Formula	Symmetry	Case	Functional	Remark	Result	lab value
hexagonal PuCsCO₅	No. 194	-	PBEsol	without LO-TO splitting	top optical phonon 1470 cm-1	-
monoclinic In₃AlMo₂Sc	No. 8	-	r2SCAN	-	density of states within about 0.4 eV of the Fermi level 0.525 states/eV per atom; energy relative to the Fmm2 order 1.536 meV/atom	-
Hf4InGe	Cmmm	-	GAM	-	energy of formation -0.21 eV/atom	-
trigonal Sn₄S₄SeTe₃	No. 156	+1% (0001) biaxial strain	r2SCAN+D3(BJ)	-	volume 27.1 Å³/atom	-
tetragonal TiCu₂MgO₄	No. 82	-	HSE06	-	calculated band gap 1.96 eV	-
C10H11NTe	P-1	at 4 GPa	r2SCAN+D4+SOC	doubtful	mean electron mass 2.38 m_e	-
cubic GaAu₂Mn	No. 225	-	rSCAN	-	net moment 1.05 μB/atom	-
L10 FeNi	No. 123	-	OFR2	-	net moment 1.62 μB/atom	FeNi (alloy, Fm-3m): saturation moment per atom = 1.64 μB (magnetic induction)